Ge (space group R3̄m, #166) by WC => volume 19.1 Å³ per atom; vs experiment: Ge (Fd-3m): volume 22.64 Å³/atom (298 K, diffraction)
Ba2Mn2Rh2As3P (space group C2) by PET-MAD-S 1.6 (machine-learned potential) => volume 20.6 Å³ per atom
FePd (space group Pm3̄m, #221) by SevenNet-l3i5 (machine-learned potential) (remark: not the ground state) => volume 14.5 Å³ per atom
LaCoSb₂ (space group P4/nmm, #129) by GGA-PBEsol => volume 23.4 Å³ per atom
RuPd4PtSi3 (space group Amm2) by r²SCAN => volume 14.2 Å³ per atom
ordered Ta₀.₅Nb₀.₅S₂ (space group P3̄m1, #164) by rVV10 => volume 19.8 Å³ per atom
BiSb₃P₄S₄ (space group P1, #1) by MACE-MPA-0+D3(BJ) (machine-learned potential) => volume 24.2 Å³ per atom
BiSbOS₂ (space group P4/nmm, #129) by BEEF-vdW => volume 21.9 Å³ per atom
CaGaAsO (space group P6₃mc, #186) by r2SCAN+D4 => volume 18.6 Å³ per atom
SnGe₄S₃Te₂ (space group R3m, #160) by r²SCAN => volume 24.7 Å³ per atom
CsKPH₅ (space group Cm, #8) by HSE => volume 20.7 Å³ per atom
Sc2W2BC2 (space group P1), -0.8% biaxial strain in the (001) plane by SevenNet-l3i5 (machine-learned potential) => volume 13.4 Å³ per atom